We ran r²SCAN on ZrTiPt2Si2 in P-4m2 (-1.6% biaxial strain in the (100) plane) and found that its average volume per atom is 18 A^3/atom.
We ran OFR2 on SnNiLuLi in F$\bar{4}$3m, #216 (under biaxial strain of +1% in the (001) plane) and found that its average volume per atom is 16 A^3/atom.
As measured, SrCu5 (P6/mmm) has a volume of 16.21 Å³/atom (diffraction). We ran PBEsol on SrCu5 in F-43m and found that its average volume per atom is 15 A^3/atom.
When ZnCd$_{4}$STe$_{4}$ in R3m, #160 (under biaxial strain of -0.5% in the (11$\bar{2}$0) plane) is calculated with PBEsol, the average volume per atom is 31 A^3/atom.
We ran PET-MAD-S 1.6 (machine-learned potential) on Cu$_{2}$BaSiSe$_{2}$Te$_{2}$ in C2, #5 and found that its average volume per atom is 27 A^3/atom.
Measurements on MgSiO3 (Pbca) at ambient pressure find a volume of 10.41 Å³/atom (diffraction). We ran rigid-ion Morse (force field) on LiNbO3-type magnesium metasilicate (pressure: 4.5 GPa) and found that its average volume per atom is 9 A^3/atom.
We ran GFN1-xTB (tight binding) on beta-silver cadmium iodide in I$\bar{4}$2m, #121 (under biaxial strain of +1.2% in the (100) plane) and found that its average volume per atom is 38 A^3/atom.
We ran HSE06 on Zn$_{2}$Mg$_{2}$SeTe$_{3}$ in P$\bar{4}$m2, #115 and found that its average volume per atom is 30 A^3/atom.
When BiInSr$_{2}$O$_{6}$ in C2/m, #12 is calculated with MACE-MPA-0 (machine-learned potential), the average volume per atom is 15 A^3/atom.
When PbZnK$_{2}$O$_{4}$ in P2/m, #10 is calculated with SevenNet-l3i5 (machine-learned potential), the average volume per atom is 15 A^3/atom.
When RhNaTe$_{2}$ in R$\bar{3}$m, #166 is calculated with HISS, the average volume per atom is 25 A^3/atom.
In the lab, TiO2 (I41/amd) shows a volume of 11.37 Å³/atom (298 K, diffraction). When anatase (titanium dioxide) is calculated with r²SCAN, the average volume per atom is 11 A^3/atom.
We ran r²SCAN on Al$_{4}$InPAs$_{4}$ in R3m, #160 (under uniaxial strain of +0.75% in the [0001] direction) and found that its average volume per atom is 24 A^3/atom.
When Ag$_{3}$Pt in C2/m, #12 is calculated with PBEsol, the average volume per atom is 16 A^3/atom.
When PdIn2 in I4/mcm is calculated with HSE06, the average volume per atom is 21 A^3/atom.
Experimentally, unstrained SiO2 (P3221) has a volume of 12.56 Å³/atom (diffraction). We ran r2SCAN+D3(BJ) on silica in I$\bar{4}$2d, #122 (under uniaxial strain of +1% in the [110] direction) and found that its average volume per atom is 15 A^3/atom.
When Ba4Zn3HgAs4 in P1 is calculated with MACE-MPA-0 (machine-learned potential), the average volume per atom is 30 A^3/atom.
When MoNb in Imma, #74 is calculated with HSE06, the average volume per atom is 16 A^3/atom.
When Cd$_{3}$MgS$_{4}$ in I$\bar{4}$2m, #121 is calculated with PET-MAD-S 1.6 (machine-learned potential), the average volume per atom is 25 A^3/atom.
When SnVS$_{2}$Se$_{2}$ in P$\bar{3}$m1, #164 (under biaxial strain of +1% in the (0001) plane) is calculated with rVV10, the average volume per atom is 23 A^3/atom.
We ran PET-OMat-S (machine-learned potential) on GaAl2Ge in R3m and found that its average volume per atom is 19 A^3/atom.
When ZrHf$_{7}$O$_{4}$ in Cm, #8 is calculated with SevenNet-0 (machine-learned potential), the average volume per atom is 16 A^3/atom.
In the lab, InZr3 (Pm-3m) shows a volume of 22.18 Å³/atom (diffraction). When InZr$_{3}$ in P6$_{3}$/mmc, #194 is calculated with rSCAN, the average volume per atom is 22 A^3/atom.
We ran GAM on BeMg3TeS3 in R3m and found that its average volume per atom is 23 A^3/atom.